crystal; space group; case; functional; remark; result; experiment
NiLa2N; Cmcm, #63; (130) surface plane, no spin; r²SCAN; -; work function 2.87 eV; -
CdCa3O4; Pmmn, #59; -; the Bethe-Salpeter equation for an X-ray absorption spectrum (on r²SCAN's bands); at one of O's 3 sites; cross-section at the first peak of the O K edge by the Bethe-Salpeter equation 1.41 Mb; -
zinc-blende AlAs; -; -; r²SCAN; -; "electron-phonon coupling λ with 0.1 holes per atom in r2SCAN 0.40; logarithmic mean energy of the phonons that couple with 0.1 holes per atom in r2SCAN 18.0 meV; superconducting temperature by anisotropic theory with 0.1 holes per atom in r2SCAN 0.7 K; superconducting temperature with 0.1 holes per atom in r2SCAN 0.7 K"; -
LiCl; P63mc; start: r²SCAN; GW (G0W0 from r²SCAN); -; calculated band gap 9.38 eV; LiCl (Fm-3m): band gap 9.4 eV
Zr3ON; C2/m, #12; -; r²SCAN; -; volume 14.5 Å³/atom; -
IrMg3O6; R-3, #148; -; r²SCAN, at 300 K with vibrations; -; volume at 300 K with vibrations by r2SCAN 10.97 Å³ per atom; -
Ga2SnTe; I-42d; -; r²SCAN; -; electronic permittivity by r2SCAN 16.76; -
KNbO2(SeO4)·H2O; P2_1/c, #14; -; HSE; -; formation energy -1.54 eV/atom; -